Computed values

| compound | symmetry | case | lab value | functional | remark | result |
|---|---|---|---|---|---|---|
| NiMnCeGe2 | I-4m2 | - | - | PBEsol | doubtful: the average over energy may be far from the value at the Fermi level itself, and can even change the other way | mean density of states in a window of roughly ±0.2 eV centred on EF 1.492 states/eV per atom; electron spin polarization in an energy window around EF 20.52 % |
| C9H8INO2S | P-1 | at 3 GPa | - | r2SCAN+D3(BJ) | - | lowest ω_opt(Γ) (< 0 if imaginary) 50.99 cm-1 |
| Mg2TiSiN4 | Pmn21 | - | - | PBEsol | - | atomic volume 11.5 Å3/atom |
| Al3RhCo4Ir4 | P2/m | - | - | PBEsol | - | ΔEf -0.30 eV/atom |
| Na2LiNiH6 | Fm-3m | - | - | PET-OMat-S (machine-learned potential) | - | Hill shear modulus 31.31 GPa; polycrystalline Young's modulus (Hill) 75.03 GPa; elastic stiffness constant C11 78.48 GPa; elastic stiffness constant C12 22.89 GPa; elastic stiffness constant C44 33.91 GPa; isotropic Poisson ratio (VRH) 0.198 |
| sodium selenide | Cmcm | using the Ag2Se cell parameters | - | PBEsol | - | theoretical band gap Eg 1.65 eV |
| Zr4PSe5 | C2/m | +0.8% equibiaxial strain in (001) | - | GFN1-xTB (tight binding) | - | mean density of states in a window of roughly ±0.2 eV centred on EF 3.675 states/eV per atom; strain energy Es 0.827 meV per atom; mean in-plane normal stress in the tension-positive convention 0.419 GPa |
| YKCs2Br6 | Fm-3m | +3.6% equibiaxial strain in (001) | - | r2SCAN-L | - | theoretical min. direct gap 4.557 eV |
| Ni3FeS4 | P-43m | +2% equibiaxial strain in (001) | - | PBEsol | - | mean density of states in a window of roughly ±0.2 eV centred on EF 0.578 states/eV per atom; electron spin polarization in an energy window around EF 45.69 %; highest spin magnetic moment among all atomic sites 0.803 μ_B; magnetocrystalline anisotropy energy (MAE, easy axis positive) -0.003 meV per atom; volumetric magnetocrystalline anisotropy Kmc (positive for easy axis, negative for easy plane) -0.026 MJ/m³; local orbital moment on the most magnetic species -0.007 μ_B |
| AlCrGaInO6 | R3 | parallel spins | - | r2SCAN | - | atomic volume 10.0 Å3/atom |
| In3PAs2 | Pm | Pm order with 50% unlike pairs | In3PAs2 (alloy, F-43m): band gap 0.7 eV (0 K, transmission edge and photoluminescence) | GW (G0W0 from r2SCAN) | doubtful: the k-mesh, or the interpolation on it, may be too coarse | theoretical band gap Eg 0.59 eV |
| La4GeAsSe2 | P2/m | - | - | r2SCAN | - | theoretical band gap Eg 0.00 eV |
| SrAs2Se3S | P1 | P1 ordering, 59% unlike pairs | - | MN15 | - | theoretical band gap Eg 3.21 eV |
| SnSeTe | I212121 | - | - | HSE06 | - | theoretical min. direct gap 2.018 eV |
| B3P2As | Pmm2 | at 4 gigapascals | - | PBEsol | doubtful | static εr 9.7 |
| InMg | C2/m | - | - | vdW-DF-cx | - | ΔEf -0.09 eV/atom |
| YMg5 | P4/mmm | - | - | MEAM (force field) | doubtful: it relaxed to a cell whose proportions differ from the given one's by over 8% | E − E(Cmmm) 22.36 meV per atom |
| PbCuDy | P4/nmm | - | - | PBEsol | - | magnetization M 1.61 μB per atom |
| cesium hexafluorocobaltate(IV) | Fm-3m | - | - | PBEsol | doubtful | ΔEf -2.31 eV/atom |
| Ir6AgRh | P4/mmm | - | - | PET-OMat-S (machine-learned potential) | - | incompressibility 286 GPa |
| potassium hexafluorotantalate | R-3m | - | - | OFR2 | doubtful | me* 6.29 m₀ |
| Fe3CoN4 | Pc | - | - | PBEsol | - | mean density of states in a window of roughly ±0.4 eV centred on EF 0.594 states/eV per atom |
| MnFeRhGe | F-43m | -1.6% biaxial strain in the (111) plane | - | r2SCAN | - | magnetization M 1.04 μB per atom |
| Pd2Ni2SbAs | P4mm | - | - | vdW-DF-cx | doubtful: it includes the strain energy of another functional's geometry | ΔEf -0.21 eV/atom |
| AgY4Mg3 | P4/mmm | -1% equibiaxial strain in (110) | - | PET-OMat-S (machine-learned potential) | - | strain energy Es 1.582 meV per atom; mean in-plane normal stress in the tension-positive convention -0.976 GPa |
| h-tungsten trioxide | P6/mmm | -1% equibiaxial strain in (11-20) | unstrained WO3 (P6/mmm): volume 14.99 Å³/atom (diffraction) | HSE06 | - | atomic volume 14.6 Å3/atom |
| Au6Pd2Ru | Immm | - | - | AM05 | doubtful: it includes the strain energy of another functional's geometry | ΔEf 0.16 eV/atom |
| Bi7SbTe12 | Pm | - | - | r2SCAN+rVV10 | doubtful: it includes the strain energy of another functional's geometry | ΔEf -0.20 eV/atom |
| Al6NiPtTi4 | Imm2 | -0.5% equibiaxial strain in (001) | - | r2SCAN+rVV10 | - | atomic volume 14.9 Å3/atom |
| Ga7As4Sb3 | R3 | using the In7As4Sb3 cell parameters | - | r2SCAN | - | elastic stiffness constant C44 25.80 GPa; isotropic Poisson ratio (VRH) 0.004; polycrystalline longitudinal sound velocity 3.540 km s⁻¹; transverse sound velocity vt of the polycrystalline aggregate 2.498 km s⁻¹; ΘD (elastic) 256.1 K |
| HfRhP | Pnma | +3% biaxial strain in the (001) plane, other dimensions held | - | HSE06 | - | strain energy Es 38.72 meV per atom; mean in-plane normal stress in the tension-positive convention 12.88 GPa |
| SnNi5P | P4/mmm | - | - | LDA | - | mean density of states in a window of roughly ±0.2 eV centred on EF 0.576 states/eV per atom |